formula & space group & case & method & remark & result & lab value \\
\hline
CdHgSe₄Zn₂ & I-4 & - & r2SCAN0 & - & calculated band-gap energy 2.2 eV & - \\
Ca₂Co₃FeP₂Si₂ & C2 & +2.4% isotropic strain within the (001) plane & PET-MAD-S 1.6 (machine-learned potential) & - & volume per atom 15 Å^3/atom & - \\
Cl & Cmce & pressurized to 2 GPa & optB86b-vdW & - & lowest Γ-point phonon frequency excluding acoustic modes (imaginary reported as negative) 57.55 cm⁻¹ & - \\
In₂LiPt & Fm-3m & - & vdW-DF & - & N(E) within ~0.2 eV of EF 0.253 states/eV per atom; ⟨vF⟩ 10.91 10⁵ m/s & - \\
cubic perovskite FeO₃Sr & - & uniaxially strained by +3% along [001] & HSE06 & without LO-TO splitting & maximum zone-center phonon frequency (no LO-TO splitting) 540 cm⁻¹ & unstrained FeO3Sr (cubic perovskite, Pm-3m): highest zone-centre phonon = 559 cm⁻¹ (300 K, far-infrared ellipsometry) \\
GaSSeTl & P6₃mc & - & vdW-DF3-opt2 & without LO-TO splitting & maximum zone-center phonon frequency (no LO-TO splitting) 283 cm⁻¹ & - \\
GaI₅Na₄ & I4/m & - & SCAN & - & electron effective mass 0.37 m₀ & - \\
L12 CoPt₃ & - & [110]–[001] shear strain: +1.2% & r²SCAN & - & N(E) within ~0.2 eV of EF 0.797 states/eV per atom; ⟨vF⟩ 4.161 10⁵ m/s; near-EF spin polarization -13.04 %; maximum local spin moment 2.281 Bohr magnetons; total energy per atom referenced to zero strain 0.796 meV/atom; shear stress σs 1.477 GPa & unstrained CoPt3 (Cu3Au type, Pm-3m): ordered moment = 1.64 μB (for Co, atomically ordered) \\
NiAs-type ScTe & - & - & PBEsol & - & lattice constant a 4.047 Å; cell parameter along the c axis 6.942 Å; density ρ 5.821 g/cc; mean nearest-neighbour distance 2.910 Å & a = 4.12, c = 6.748 Å (NiAs type, 298 K), density = 5.65 g/cm³ (hexagonal, 298 K) \\
AsBaBrCa & R-3m & - & PBEsol & - & lowest Γ-point phonon frequency excluding acoustic modes (imaginary reported as negative) 46.91 cm⁻¹; mean clamped-ion dielectric constant 5.563; isotropic average of the lattice thermal conductivity tensor at 300 K 0.897 W/(m·K); κL perpendicular to c at 300 K 0.909 W/(m·K); c-axis phonon thermal conductivity κph at T = 300 K 0.873 W/(m·K); κl,avg (300 K, no isotope scattering) 0.899 W/(m·K) & - \\
MgO₈Zn₇ & P3m1 & - & r²SCAN & - & mean clamped-ion dielectric constant 4.052; static refractive index n(0) averaged over directions 2.013 & - \\
Ge₂Se₃Sn₂Te₅ & P1 & - & HISS & doubtful: it relaxed to a cell whose proportions differ from the given one's by over 8% & directionally averaged hole effective mass (harmonic mean) 0.372 m₀; alloy formation enthalpy from the P-42c parent compounds SnGeSe₄ and SnGeTe₄ 6.493 meV/atom & - \\
AlFe & Pm-3m & - & AM05 & - & net spin moment 0.4 μB per atom & - \\
YInS2 & R-3m & - & SCAN & doubtful: it includes the strain energy of another functional's geometry & formation energy -1.7 eV atom⁻¹ & - \\
FMgNSr & R3m & - & PBEsol & doubtful & directionally averaged hole effective mass (harmonic mean) 1.096 m₀ & - \\
Hf₂MgZr & P4mm & - & r²SCAN & - & resistivity ρ at 300 K 50 μΩ-cm & - \\
GeHfO₈SiZr & I-4m2 & - & r2SCAN+D3(BJ)-ATM & - & volume per atom 11 Å^3/atom & - \\
MgBePb2As4 & I-4 & - & BEEF-vdW & - & formation energy -0.1 eV atom⁻¹ & - \\
AuIn₄Ni & P4/mmm & - & PBEsol+DMFT & - & max. long-lived d moment (PM state) 0.034 Bohr magnetons; largest instantaneous d-shell moment m_inst 0.949 Bohr magnetons; mass enhancement m*/m 1.077 & - \\
CaGaHf & P4/nmm & - & LDA (VWN) & - & calculated band-gap energy 0.0 eV & - \\
AlAsGaSb & R3m & [11-20]–[0001] shear strain: +4.5% & r²SCAN & - & total energy per atom referenced to zero strain 5.521 meV/atom; shear stress σs 1.513 GPa & - \\
As₂BiGa₄P & I-4 & +1.6% isotropic strain within the (110) plane & GFN1-xTB (tight binding) & - & total energy per atom referenced to zero strain 4.021 meV/atom; average in-plane stress (σxx + σyy)/2 (tensile > 0) 1.496 GPa & - \\
AlNi₆Zr & P4/mmm & - & r2SCAN-L & doubtful: it includes the strain energy of another functional's geometry & formation energy -0.4 eV atom⁻¹ & - \\
MoO₄S₄W₃ & Pm & uniaxially strained by -3% along [100] & rVV10 & - & total energy per atom referenced to zero strain 13.07 meV/atom; uniaxial stress σ (positive in tension) -9.336 GPa & - \\